First-principles data

With PBE, we obtain for Ca3Zn6As3BiP2 [P31m] an atomic volume of 21.8 Å³ per atom.
Calculations on TaNbAs2O10 [No. 26] with SevenNet-0+D3(BJ) (machine-learned potential) yield an atomic volume of 16.2 Å³ per atom.
Calculations on WMo6 [C2/m] with PET-MAD-S 1.6 (machine-learned potential) yield an atomic volume of 15.9 Å³ per atom.
With PET-MAD-S 1.6 (machine-learned potential), we obtain for Cd2SeTe [No. 156] an atomic volume of 32.0 Å³ per atom.
With PBEsol, we obtain for rock-salt aluminum arsenide an atomic volume of 18.1 Å³ per atom. As measured, AlAs (F-43m) has a volume of 22.67 Å³/atom (diffraction).
Calculations on B1 scandium antimonide with PBE yield an atomic volume of 25.5 Å³ per atom. In the lab, ScSb (Fm-3m) shows a volume of 25.05 Å³/atom (diffraction).
With PBEsol, we obtain for V4Fe4BiAs3 [No. 215] an atomic volume of 14.2 Å³ per atom.
Calculations on collapsed tetragonal Ca122 with LDA yield an atomic volume of 15.3 Å³ per atom.
Calculations on NiFe [P4/mmm] with PBEsol yield an atomic volume of 10.7 Å³ per atom.
Calculations on MgIn2TiN4 [No. 187] with PBEsol yield an atomic volume of 13.2 Å³ per atom.
Calculations on Cs2ClI [No. 123] with PET-OMAD-S (machine-learned potential) yield an atomic volume of 49.3 Å³ per atom.
With PET-OMAD-S (machine-learned potential), we obtain for TaNb3CN3 [P4mm] an atomic volume of 10.6 Å³ per atom.
With r²SCAN, we obtain for SnGe [No. 216] an atomic volume of 28.8 Å³ per atom.
With r²SCAN, we obtain for GaAl3Sb2As2 [No. 6] an atomic volume of 26.0 Å³ per atom.
With PBEsol, we obtain for CaCdC2O6 [No. 148] an atomic volume of 11.8 Å³ per atom.
With PET-OMAD-S (machine-learned potential), we obtain for SnPb3Ge4 [No. 121] an atomic volume of 30.9 Å³ per atom.